According to rev-vdW-DF2, Cs2HgCl4 (Pnma, orthorhombic) has a lattice constant a of 9.907 Å, a lattice constant b of 7.482 Å and a lattice constant c of 13.242 Å. Experiment gives it a = 9.789, b = 7.541, c = 13.418 Å (diffraction, on the paper's own axes).

At the r2SCAN+D4 level, Ca2AlTaO6 (P21/c) shows a lattice constant a of 5.350 Å, a lattice constant b of 5.413 Å, a lattice constant c of 9.280 Å and a cell angle β of 125.07 degrees.

According to SCAN, D024 HfPd3 has a lattice constant a of 5.586 Å and a lattice constant c of 9.167 Å. Measurements on it find a = 5.595, c = 9.192 Å (DO24).

According to B3LYP, Cs2AgInCl6 double perovskite (Fm-3m) has a lattice constant a of 10.794 Å. As measured, it has a = 10.481 Å (cubic double perovskite (elpasolite), powder XRD).

According to HSEsol, L12 UAl3 has a lattice constant a of 4.262 Å. In experiments on UAl3 (Pm-3m), a = 4.287 Å (cubic).

According to optB88-vdW, chalcopyrite CuInS2 (I-42d) has a lattice constant a of 5.572 Å and a lattice constant c of 11.234 Å. Experiment gives it a = 5.528, c = 11.08 Å (chalcopyrite, 298 K).

At the r2SCAN level, Zr5Pb3 (P63/mcm, hexagonal) shows a lattice constant a of 8.630 Å and a lattice constant c of 5.867 Å. Experiment gives it a = 8.529, c = 5.864 Å (D8_8).

At the HSE06 level, hexagonal FeGe (P6/mmm) shows a lattice constant a of 5.082 Å and a lattice constant c of 4.221 Å. Experiment gives FeGe (P6/mmm) a = 4.998, c = 4.051 Å (single crystal, 293 K, single-crystal X-ray diffraction).

According to BLYP, C15 TaV2 has a lattice constant a of 7.200 Å. Measurements on it find a = 7.16 Å (diffraction).

According to r2SCAN+D4, CaCl2-type CaBr2 has a lattice constant a of 6.531 Å, a lattice constant b of 6.909 Å and a lattice constant c of 4.315 Å. In the lab, CaBr2 (Pnnm) shows a = 6.584, b = 6.871, c = 4.342 Å (diffraction, on the paper's own axes).

At the vdW-DF2 level, LaVI5O16 (P21/c) shows a lattice constant a of 7.750 Å, a lattice constant b of 18.650 Å, a lattice constant c of 12.889 Å and a cell angle β of 124.41 degrees.

According to r2SCAN, Dy2O3 (Ia-3, cubic) has a lattice constant a of 10.598 Å. In experiments on it, a = 10.665 Å (cubic C-type (bixbyite)).

According to r2SCAN, GdAlO3 perovskite has a lattice constant a of 5.305 Å, a lattice constant b of 7.441 Å and a lattice constant c of 5.245 Å. In experiments on it, a = 5.305, b = 7.449, c = 5.254 Å (295 K, diffraction, on the paper's own axes).

According to BLYP, YNiC2 (Amm2) has a lattice constant a of 3.682 Å, a lattice constant b of 4.550 Å and a lattice constant c of 6.100 Å. As measured, it has a = 3.572, b = 4.507, c = 6.032 Å (single crystal, 320 K, single-crystal X-ray diffraction, on the paper's own axes).

According to vdW-DF3-opt2, Sc5Ge3 (P63/mcm, hexagonal) has a lattice constant a of 7.902 Å and a lattice constant c of 5.846 Å. Experiment gives it a = 7.939, c = 5.883 Å (Mn5Si3 type, x-ray diffraction).

According to BEEF-vdW, L12 PdAu3 (Pm-3m) has a lattice constant a of 4.152 Å.

At the r2SCAN level, columbite CaNb2O6 shows a lattice constant a of 14.998 Å, a lattice constant b of 5.783 Å and a lattice constant c of 5.217 Å. Measurements on CaNb2O6 (Pbcn) find a = 14.94, b = 5.73, c = 5.22 Å (single crystal, single-crystal X-ray photographs, on the paper's own axes).

According to revPBE+D3, half-Heusler HfCoSb (F-43m, cubic) has a lattice constant a of 5.984 Å. In the lab, it shows a = 6.04 Å.

According to r2SCAN+D4, antifluorite Be2B (Fm-3m) has a lattice constant a of 4.557 Å. In experiments on it, a = 4.661 Å (fluorite type).

According to optB88-vdW, Li2In2SiS6 (Cc, monoclinic) has a lattice constant a of 12.174 Å, a lattice constant b of 7.019 Å, a lattice constant c of 12.175 Å and a cell angle β of 110.35 degrees. In experiments on it, a = 12.074, b = 7.022, c = 12.08 Å (single crystal, 296 K, single-crystal diffraction, on the paper's own axes).

At the optB86b-vdW level, BiMn2O5 (Pbam) shows a lattice constant a of 7.476 Å, a lattice constant b of 8.591 Å and a lattice constant c of 5.728 Å. When it is measured, a = 7.54, b = 8.534, c = 5.766 Å (diffraction, on the paper's own axes).

According to revTPSS, LaOs2 (P63/mmc, hexagonal) has a lattice constant a of 5.329 Å and a lattice constant c of 9.149 Å. In experiments on LaOs2 (P63/mmc), a = 5.419, c = 9.083 Å (MgZn2 type (C14)).

At the vdW-DF-cx level, Cs5P5Se12 (P-4, tetragonal) shows a lattice constant a of 13.766 Å and a lattice constant c of 7.507 Å. Measurements on Cs5P5Se12 (P-4) find a = 13.968, c = 7.546 Å (292 K, diffraction).

According to BLYP, Cu2SnS3 (Cc) has a lattice constant a of 6.865 Å, a lattice constant b of 11.895 Å, a lattice constant c of 6.898 Å and a cell angle β of 109.71 degrees. Measurements on it find a = 6.653, b = 11.537, c = 6.665 Å (single crystal, single-crystal X-ray diffraction, on the paper's own axes).